DFT (PBE) gives InAs (Pa-3) a bulk modulus of 48 GPa. In the lab, InAs (F-43m) shows a bulk modulus of 57.2 GPa.
DFT (PBEsol) gives H2Cd2SiO5 (Imm2) a volume of 13.9 Å³/atom.
MACE-MPA-0 (machine-learned potential) predicts that ordered Ba0.5Sr0.5Hf0.5Ti0.5O3 (P4_2/mmc) has a bulk modulus of 166 GPa.
DFT (PBE) gives AlGaO3 (R-3) a formation energy of -2.37 eV/atom.
PET-MAD-S 1.6 (machine-learned potential) gives HfZnO3 (R3c) a volume of 11.6 Å³/atom.
PET-OMat-S (machine-learned potential) gives cubic strontium zirconate (Pm-3m) a shear modulus (Hill average) of 88.96 GPa, a Young's modulus (Hill average) of 223.4 GPa, an elastic constant C11 of 309.7 GPa, an elastic constant C12 of 73.82 GPa, an elastic constant C44 of 73.57 GPa and a Poisson's ratio (Hill average) of 0.256. Experiment gives SrZrO3 (Pnma) a Poisson's ratio of 0.25. Experiment gives SrZrO3 (perovskite, Pnma) a Young's modulus of 170 GPa.
MACE-MPA-0 (machine-learned potential) gives RbTe2O6 (Fd-3m) a volume of 16.3 Å³/atom.
r²SCAN0 gives MgZn2S3 (P3m1) a calculated smallest direct gap of 4.463 eV.
DFT (LDA) gives 3C-aluminum nitride a volume of 10.3 Å³/atom. Experiment gives AlN (P63mc) a volume of 10.43 Å³/atom (diffraction).
DFT (PBE) gives hafnium silicate (HfSiO4) (I4_1/amd) (ε_[100] = +2.4%, uniaxial) a volume of 11.2 Å³/atom. Experiment gives unstrained HfSiO4 (I41/amd) a volume of 10.73 Å³/atom (diffraction).
DFT (PBE) predicts that ferric oxide (Fe2O3) (R-3c) has a volume of 8.8 Å³/atom. As measured, Fe2O3 (R-3c) has a volume of 10.06 Å³/atom (diffraction).
PET-MAD-S 1.6 (machine-learned potential) predicts that ordered Mg0.25Zn0.75Te (I-42m) (under uniaxial strain of +1.6% in the [110] direction, other dimensions fixed) has an energy relative to the unstrained cell of 1.791 meV/atom and a uniaxial stress, positive in tension of 1.176 GPa.
LDA (VWN) predicts that Al4Sr (I4/mmm) has a density of states within about 0.2 eV of the Fermi level of 0.258 states/eV per atom.
DFT (LDA) predicts that L12 Pt3Cu (Pm-3m) has a density of states within about 0.2 eV of the Fermi level of 0.772 states/eV per atom.
AM05 predicts that silver aluminum telluride (AgAlTe2) (Amm2) has a calculated band gap of 0.00 eV. When AgAlTe2 (I-42d) is measured, the band gap is 2.3 eV.
DFT (PBE) gives trirutile zinc tantalate a density of 8.145 g/cm³, a mean distance to the nearest neighbour of 2.009 Å, a lattice constant a of 4.800 Å, a lattice constant c of 9.258 Å and a mean distance from the Zn site to its 6 nearest neighbours of 2.146 Å.
DFT (r2SCAN) gives RuZrPb2O6 (Fm-3m) a density of states within about 0.2 eV of the Fermi level of 0.283 states/eV per atom and a spin polarisation near the Fermi level of -100 %.
WC predicts that VTiHfN3 (P3m1) (lattice fixed to that of HfTiNbN3) has a density of states within about 0.2 eV of the Fermi level of 0.529 states/eV per atom.
LAK gives SnPtLa2O6 (R-3) a density of states within about 0.2 eV of the Fermi level of 0.446 states/eV per atom.
DFT (r2SCAN) gives Mn3Ge (Pm-3m) a magnetic moment of 1.79 μB/atom. In the lab, Mn3Ge (D0_22, I4/mmm) shows a saturation moment per atom of 0.23 μB (298 K, composition Mn3.4Ge).
DFT (r2SCAN) gives Zn2SbBr (R-3m) (lattice fixed to that of Zn2AsBr) a mean distance to the nearest neighbour of 2.694 Å and a mean distance from the Sb site to its 6 nearest neighbours of 2.648 Å.
DFT (LDA) gives VSnS4 (Cmmm) (at 0.5 GPa) a density of states within about 0.2 eV of the Fermi level of 0.483 states/eV per atom, a spin polarisation near the Fermi level of 53.33 % and a largest spin moment on one atom of 0.872 μB.
MACE-MPA-0 (machine-learned potential) predicts that L21 AlFe2Ta has a volume of 12.9 Å³/atom.
DFT (PBEsol) gives ZnNiMg (Imma) (pressurized to 3 GPa) a volume of 13.7 Å³/atom.